{"compound": "PtNiCu", "space_group": "P3m1", "method": "r2SCAN", "remark": "doubtful: it includes the strain energy of another functional's geometry", "formation energy per atom [eV atom⁻¹]": -0.03}
{"compound": "CdAl11", "space_group": "Amm2", "method": "PBEsol", "near-Fermi-level density of states (DOS, window half-width ≈ 0.4 eV) [states/eV per atom]": 0.383}
{"compound": "Y2Sc3N5", "space_group": "Immm", "method": "r2SCAN", "calculated E_g^dir [eV]": 0.864}
{"compound": "CuPt-ordered In2AsSb", "space_group": "R3m", "method": "PBE", "mean atomic volume [Å³ per atom]": 32.7}
{"compound": "TaVO4", "space_group": "Cmmm", "method": "MACE-MPA-0 (machine-learned potential)", "mean atomic volume [Å³ per atom]": 11.6}
{"compound": "ScZnInO4", "space_group": "R3m", "system": "+0.75% equibiaxial strain in (11-20)", "method": "r2SCAN", "cell length c [Å]": 26.65, "volumetric mass density [g/cm^3]": 5.362, "mean nearest-neighbour distance [Å]": 2.039, "minimum first-shell distance around Sc [Å]": 1.969, "longest Sc bond length in the first coordination shell [Å]": 2.148, "out-of-plane strain ε_⊥ for the (11-20) orientation [%]": -0.741}
{"compound": "vacancy-ordered double perovskite cesium hexachloroplumbate(IV)", "system": "at a pressure of 3 GPa", "experiment": "Cs2PbCl6 (Fm-3m) at ambient pressure: volume 31.57 Å³/atom (diffraction)", "method": "LDA", "mean atomic volume [Å³ per atom]": 25.6}
{"compound": "Fe3CoPt4", "space_group": "C2/m", "system": "+0.5% [001] uniaxial strain", "method": "PET-OMat-S (machine-learned potential)", "mean atomic volume [Å³ per atom]": 13.9}